Simulation summary

Crystal; Space group; Theory; Remark; Result; measured
Zr2BeSiS; P-6m2; r2SCAN meta-GGA; -; magnetic moment per atom 0.0 Bohr magnetons per atom; -
BaFeO3; P-3m1; r²SCAN+U; -; "highest magnetic moment on any atom 3.86 Bohr magnetons; μ_0M 0.06 T; magnitude of the spin polarization at the Fermi level 100 %; E(lowest non-FM order) − E(FM) -17 meV per magnetic atom"; BaFeO3 (cubic perovskite, Pm-3m): saturation moment per atom = 0.7 μB (powder, in a saturating field, magnetisation)
Y2Mg3Ni2; Cmmm; r2SCAN meta-GGA; -; "volumetric mass density 4.06 g/cm3; formation energy with respect to competing phases 0 meV atom⁻¹; cohesive energy of the solid 3.49 eV/atom; total density of states (TDOS) at E_F 0.66 per eV per atom"; -
BeZr6I12; R-3; diffusion Monte Carlo on cohesion (with LDA's fixed nodes, against r²SCAN+rVV10); -; change in cohesive energy on going from DFT to diffusion QMC -0.29 eV/atom; -
NiAs-type BeTe; P63/mmc; r2SCAN meta-GGA; -; V/N 19 Å^3/atom; -
Mn2VS3; P63/mcm; a study of an altermagnet's splitting in HSE06 (with r²SCAN's k-mesh correction); from a coarse k-mesh; mean AM spin splitting at the HSE06 level 0.036 eV; -
KCoSe2; I-42d; r²SCAN+rVV10; -; E_form -0.7 eV/atom; -
Mn3Rh4Sb3; Imm2; r²SCAN+rVV10; -; V/N 17 Å^3/atom; -
LaPt2Si2; I4/mmm; r2SCAN meta-GGA; -; calculated band-gap energy 0.0 eV; LaPt2Si2 (CaBe2Ge2 type, P4/nmm): band gap = 0 eV (a metal, no gap)
Li2CuAs; F-43m; DFT (PBE); -; magnetic moment per atom 0.0 Bohr magnetons per atom; -
Ba2Cu(PO4)2; C2/m; HSE06 hybrid DFT; -; calculated band-gap energy 4.1 eV; -
ScZrPt2In; P42/mnm; r2SCAN meta-GGA; -; "volumetric mass density 11.06 g/cm3; formation energy with respect to competing phases -6 meV atom⁻¹; cohesive energy of the solid 5.80 eV/atom; total density of states (TDOS) at E_F 0.62 per eV per atom"; -
FeCrO3; R-3; r²SCAN+rVV10; -; calculated min. direct gap 0.91 eV; FeCrO3 (alloy, R-3c): band gap = 1.67 eV (diffuse reflectance at room temperature)
Y2CoBr2; P21/m; r²SCAN+rVV10; -; "highest magnetic moment on any atom 1.57 Bohr magnetons; magnitude of the spin polarization at the Fermi level 100 %"; -
BaTe3; P-421m; r2SCAN meta-GGA; -; bulk modulus K 26 GPa; -
wurtzite MnO; P63mc; r²SCAN+U; -; "volumetric mass density 4.43 g/cm3; formation energy with respect to competing phases -101 meV atom⁻¹"; MnO (Fm-3m): density = 5.43 g/cm³ (293 K)
BaFeSi2O6; P-1; r²SCAN+U; -; "highest magnetic moment on any atom 3.44 Bohr magnetons; μ_0M 0.00 T; E(lowest non-FM order) − E(FM) -29 meV per magnetic atom"; -
Ba2SrWO6; I4/m; r²SCANh; -; "calculated min. direct gap 4.29 eV; volumetric mass density 6.78 g/cm3; formation energy with respect to competing phases -39 meV atom⁻¹"; -
BiAu3I6; R-3; r²SCAN+rVV10; -; E_form -0.2 eV/atom; -
Rb3KAs2O5; Cm; an optimally tuned hybrid with spin-orbit coupling; -; calculated band-gap energy 5.9 eV; -
K2AgPdF6; I4/m; r2SCAN meta-GGA; -; magnetic moment per atom 0.1 Bohr magnetons per atom; -
Mn2NiAl; P4/mmm; DFT (PBE); -; V/N 12 Å^3/atom; -
CoMnS2; Pmc21; r²SCAN+rVV10; -; "highest magnetic moment on any atom 4.06 Bohr magnetons; μ_0M 0.30 T; E(lowest non-FM order) − E(FM) -238 meV per magnetic atom"; -
BaSrS2; P4/mmm; r²SCANh; -; "calculated min. direct gap 3.26 eV; volumetric mass density 3.94 g/cm3"; -
HoAgF4; I41/amd; r2SCAN meta-GGA; 4f moments left out; magnetic moment per atom 0.0 Bohr magnetons per atom; -
KMg2AlSe4; I-42m; HSE06 hybrid DFT; -; calculated min. direct gap 2.98 eV; -
K3Cr(O2)4; I-42m; r²SCAN+U; the magnetic order is undecided; magnetic moment per atom 0.1 Bohr magnetons per atom; -
EuZrF6; Fm-3m; DFT (PBE); -; magnetic moment per atom 0.9 Bohr magnetons per atom; -
cinnabar (HgS); P3221; r²SCAN+rVV10; -; E_form -0.2 eV/atom; formation enthalpy = -58.2 kJ/mol (298 K, red form)
MgCoGa2; P-421m; DFT (PBE); -; magnetic moment per atom 0.0 Bohr magnetons per atom; -
ThMo6As2S6; R-3; r2SCAN meta-GGA; -; magnetic moment per atom 0.0 Bohr magnetons per atom; -
K3Ta3O6(BO3)2; P-62m; DFT (PBE); -; "rigidity modulus 60 GPa; Young's modulus 160 GPa"; -